Simulation summary

an optimally tuned hybrid (PBE-based, with a spin-orbit correction) gives CsK2As7P4 (space group #1) a calculated lowest direct band gap minus fundamental band gap from the optimally tuned hybrid of 0.09 eV.
hybrid DFT (HSE06) gives CsICl4 (space group #140) a calculated band gap of 3.41 eV.
DFT (r2SCAN) predicts that ScNiC2 (space group #38) has a cell volume per atom of 10.6 Å^3/atom.
hybrid DFT (HSE06) gives chalcopyrite MgSiN2 a calculated direct band gap of 4.97 eV, a density of 3.17 g/cm^3 and an E_hull (compound itself excluded from the hull) of 33 meV/atom. When MgSiN2 (Pna21) is measured, the smallest direct gap is 6.35 eV (film, optical transmittance) and the density is 3140 kg/m³ (ceramic, 300 K).
DFT (r2SCAN) predicts that BaHg2Tl6 (space group #162) has a cell volume per atom of 30.4 Å^3/atom.
hybrid DFT (HSE06) gives RbCa2ScO4 (space group #65) a calculated direct band gap of 4.74 eV.
DFT (r2SCAN) gives Na2SnI4 (space group #69) a magnetic moment per atom of 0.00 μB per atom.
DFT (PBE) gives HfTaPt6 (space group #25) a calculated band gap of 0.00 eV.
G0W0@r2SCAN gives zinc blende InP a minimum direct gap minus fundamental gap from G0W0 on top of r2SCAN of 0.00 eV.
r2SCAN+rVV10 gives RbBe2(BO3)F2 (space group #155) a magnetic moment per atom of 0.00 μB per atom.
r2SCAN+rVV10 predicts that RbNaSnF6 (space group #60) has a cell volume per atom of 15.6 Å^3/atom. As measured, it has a volume of 16.30 Å³/atom (diffraction).
DFT (PBEsol) predicts that InBi (space group P4/nmm) has a formation energy from the elements of -0.01 eV/atom.
DFT (r2SCAN) predicts that Ti3Ta2Mo2Zn (space group P4/mmm) has a density of 9.65 g/cm^3, an E_hull (compound itself excluded from the hull) of 28 meV/atom, an E_coh of 5.48 eV/atom and an electronic DOS g(EF) of 1.27 per eV per atom.
r2SCAN with independent particles and HSE06's gap, at long wavelengths gives Li3Al2Nb3O12 (space group #146) (gap: HSE06, wavelength: 589, thickness: 500) an index of refraction n(λ → ∞) at the independent-particle level of 2.11 and a static birefringence Δn (IPA) of 0.006.
DFT (r2SCAN) gives LaRu2Al (space group #166) (remark: the magnetic order is undecided) a magnetic moment per atom of 0.33 μB per atom.
r2SCAN+D4, averaged at 300 K gives NbON (space group #59) a ⟨mh*⟩ of 0.38 m_e.